Calculated properties

At the SCAN level, HfTiN2 [R-3m] shows a calculated energy band gap of 0.0 eV. According to LDA, NaHF2 [#166] (at 2 GPa) has a calculated energy band gap of 7.0 eV. At the TPSS level, BP [Fm-3m] shows a calculated energy band gap of 0.0 eV. Measurements on BP (F-43m) find a band gap of 2.0 eV (298 K). At the GGA-PBEsol level, 1T-NbTe2 [P-3m1] shows a calculated energy band gap of 0.0 eV. As measured, NbTe2 (phase not stated) has a band gap of 0 eV (metallic, no gap). According to HSE03, rhombohedral CuScO2 (+3% biaxial strain in the (10-10) plane) has a calculated energy band gap of 3.3 eV. Experiment gives unstrained CuScO2 (3-layer polytype, R-3m) an optical gap of 3.88 eV (powder, UV-vis absorption spectra). According to HSE06@PBE, MgCaS2 [#123] has a calculated energy band gap of 3.2 eV. At the LDA (VWN) level, TiTaMo2 [P4mm] shows a calculated energy band gap of 0.0 eV. At the GGA-PBE level, B2 LaMg [#221] (+2% uniaxial strain along [001], other dimensions held) shows a calculated energy band gap of 0.0 eV. In experiments on unstrained LaMg (Pm-3m), the band gap is 0 eV (a metal, no gap). According to LDA, Ni3Ge [#221] (on the lattice of Ni3Sn) has a calculated energy band gap of 0.0 eV. According to optB88-vdW, AlSrSi [#187] has a calculated energy band gap of 0.0 eV. Experimentally, AlSrSi (phase not stated) has a band gap of 0 eV (a metal, no gap). At the HSE level, TlAgI2 [#140] shows a calculated energy band gap of 2.2 eV. According to B3LYP, nitratine (NaNO3) [R-3c] has a calculated energy band gap of 5.3 eV.